Simulation summary

We ran DFT-HSE06 on CdCoC4N4Se4 in I-4 and found that its calculated energy band gap is 3.42 eV. We ran PET-OMat-S (machine-learned potential) on monoclinic Bi2 O8 Pt1 Zn1 in P2/m, no. 10 and found that its lowest zone-centre optic mode frequency (negative when imaginary) is 52.40 1/cm. We ran r²SCAN+rVV10 on monoclinic Hf1 Se2 Te6 Zr3 in P2/m, no. 10 (+1.2% equibiaxial strain in (010)) and found that its unit cell dimension a is 9.606 Å, its b lattice parameter is 3.927 Å, its unit-cell parameter c is 9.732 Å, its mass per unit volume is 6.223 g/cc, its avg. NN distance rNN is 2.807 Å and its shortest bond length from Te to its first coordination sphere is 2.884 Å. When cubic Al1 Au2 Li1 in Fm-3m, no. 225 (cell parameters taken from ZrAu2Al) is calculated with DFT-HSE06, the density of states N(E) averaged over approximately EF ± 0.2 eV is 0.242 states/eV per atom and the average vF is 14.08 10⁵ m/s. When orthorhombic C6H6O7 in P212121, no. 19 (at a pressure of 1.5 GPa) is calculated with HSE06+D3(BJ) (remark: doubtful), the conduction-band effective mass is 4.43 m₀. When tetragonal Al1 Mn2 Pb1 in P4/mmm, no. 123 is calculated with MACE-MPA-0 (machine-learned potential) (remark: doubtful: it relaxed to a cell whose proportions differ from the given one's by over 8%), the mean atomic volume is 17.6 Å3/atom. We ran LDA+U on orthorhombic Fe1 O2 Zn1 in Pmmm, no. 47 and found that its magnetic moment is 0.00 μB/atom. We ran PET-OMat-S (machine-learned potential) on trigonal Al3 B2 Ga1 N6 in P3m1, no. 156 and found that its mean atomic volume is 9.3 Å3/atom. When Mn3FeCoGe3 in P6322 is calculated with MS-B86bl (remark: doubtful: it includes the strain energy of another functional's geometry), the enthalpy of formation is -0.18 eV per atom. We ran DFT-HSE06 on tetragonal Bi5 S4 Si1 in I4/m, no. 87 and found that its calculated energy band gap is 0.00 eV. We ran DFT-PBEsol on RbCrVCl6 in P-31c (+0.5% biaxial strain in the (0001) plane) and found that its largest single-site spin moment (m_max) is 2.929 μB, its ΔE vs. the undeformed cell is 0.230 meV per atom and its avg. in-plane stress (+ = tension) is 0.273 GPa. When C12H12Br2Cl2CuN2 in P-1 (+3% biaxial strain in the (001) plane, other dimensions held) is calculated with PBEsol+DMFT, the long-time d-shell moment in the paramagnet (maximum over sites) is 0.209 μB and the maximum instantaneous local moment of a d shell is 0.493 μB. When cubic Cl3 Cs1 Ga1 in Pm-3m, no. 221 (initialized in Pm-3m symmetry) is calculated with DFT-r2SCAN, the density of states N(E) averaged over approximately EF ± 0.2 eV is 0.165 states/eV per atom, the G_Hill is 16.27 GPa, the Young's modulus E in the Hill approximation is 42.24 GPa, the elastic constant C11 is 53.32 GPa, the elastic constant C12 is 25.65 GPa and the elastic constant C44 is 18.13 GPa. When rhombohedral Al2 Ni4 Sn1 Y1 in R-3m, no. 166 is calculated with DFT-HSE06, the calculated energy band gap is 0.00 eV. When tetragonal Br5 Cl1 Ge1 Rb2 in I4mm, no. 107 (+0.8% equibiaxial strain in (001)) is calculated with DFT-HSE06, the calculated energy band gap is 2.19 eV. We ran r²SCAN+D3(BJ) on C16H8N2 in P-1 (at 1 GPa) and found that its mean atomic volume is 9.5 Å3/atom. As measured, C16H8N2 (P-1) at ambient pressure has a volume of 10.40 Å³/atom (293 K, diffraction).